First-principles data

According to r2SCAN meta-GGA, 6H-LiBa3Ir2O9 has a volume of 13.8 Å³ per atom. Experiment gives it a volume of 13.80 Å³/atom (diffraction).
At the r2SCAN meta-GGA level, Sc17Ir6MoO36 (P1, triclinic) shows a volume of 11.7 Å³ per atom.
According to r2SCAN+rVV10, La4Pd3Bi8 (P-4m2, tetragonal) has a volume of 28.5 Å³ per atom.
At the r2SCAN+rVV10 level, NbMoSe4 (Pmmn, orthorhombic) shows a volume of 21.5 Å³ per atom.
At the r2SCAN meta-GGA level, ErPdAl (Pnma) shows a volume of 19.2 Å³ per atom.
According to HSE06 hybrid DFT, Ga2Ge2O7 (P21/c, monoclinic) has a volume of 12.0 Å³ per atom.
According to r2SCAN meta-GGA, Cs8Cd7In8WF48 (Cm, monoclinic) has a volume of 18.1 Å³ per atom.
According to r2SCAN meta-GGA, CuNbO3 (C2/m, monoclinic) has a volume of 13.8 Å³ per atom. In experiments on it, the volume is 13.54 Å³/atom (diffraction).
According to HSE06 hybrid DFT, GeNb2O6 (C2/c, monoclinic) has a volume of 12.6 Å³ per atom.
At the r2SCAN meta-GGA level, Eu3Rh (Pnma, orthorhombic) shows a volume of 30.8 Å³ per atom.
At the r2SCAN meta-GGA level, Ba4Sr2Y3Sb3O18 (P1, triclinic) shows a volume of 14.7 Å³ per atom.
According to r2SCAN meta-GGA, pentatantalum trisilicide (P-62m, hexagonal) (no spin) has a volume of 15.9 Å³ per atom. Experimentally, Ta5Si3 (I4/mcm) has a volume of 15.44 Å³/atom (diffraction).
At the r2SCAN meta-GGA level, chalcopyrite In0.5Al0.5As shows a volume of 25.4 Å³ per atom.
At the r2SCAN meta-GGA level, zircon thorium orthogermanate shows a volume of 14.4 Å³ per atom. When it is measured, the volume is 14.24 Å³/atom (diffraction).
At the r2SCAN+rVV10 level, face-centered cubic elemental lead shows a volume of 30.5 Å³ per atom. Experimentally, it has a volume of 30.32 Å³/atom (diffraction).
At the rev-vdW-DF2 level, InSiSe3 (P-31m, trigonal) shows a volume of 25.1 Å³ per atom.
According to r2SCANh, Ti7VO16 (Immm, orthorhombic) has a volume of 10.2 Å³ per atom.
According to r2SCAN0, Sr16WSi7O32 (P1, triclinic) has a volume of 14.1 Å³ per atom.
At the r2SCAN meta-GGA level, cubic silver orthomolybdate shows a volume of 14.3 Å³ per atom. In experiments on it, the volume is 14.45 Å³/atom (298 K, diffraction).
At the r2SCAN meta-GGA level, CdZn4Te4S (Imm2) shows a volume of 27.8 Å³ per atom.
At the r2SCAN meta-GGA level, CeGa4 (Imma) shows a volume of 19.7 Å³ per atom.
According to r2SCAN+rVV10, TiPdCu2 (Pmmn) has a volume of 13.2 Å³ per atom.
According to r2SCAN+rVV10, Sc6In2N (Fm-3m, cubic) has a volume of 20.1 Å³ per atom.
At the r2SCAN+rVV10 level, In3AsSe3 (Cm, monoclinic) shows a volume of 29.2 Å³ per atom.